1. NbCu2Cl7 (#1): DFT-HSE06 theoretical energy gap 1.34 eV
2. 1T-zirconium disulphide (#164): GW (G0W0@r²SCAN) theoretical energy gap 1.94 eV; vs experiment: band gap = 1.78 eV (single crystal, optical absorption)
3. β-strontium carbodiimide (#166): DFT-HSE06 theoretical energy gap 4.38 eV
4. Hf4Cs8AsF21 (#156): PBE0 theoretical energy gap 3.67 eV
5. AlHg2Li2 (#166): DFT-r2SCAN theoretical energy gap 0.00 eV
6. bismuth orthotantalate (#4): r²SCAN+D3 theoretical energy gap 3.33 eV; vs experiment: BiTaO4 (P-1): band gap = 3.06 eV (powder, UV-vis diffuse reflectance)
7. MgLiBS3 (#182): DFT-HSE06 theoretical energy gap 1.86 eV
8. ramsdellite titanium(IV) oxide: r²SCAN+rVV10 theoretical energy gap 2.98 eV; vs experiment: TiO2 (phase not stated): band gap = 3.03 eV (0 K, direct)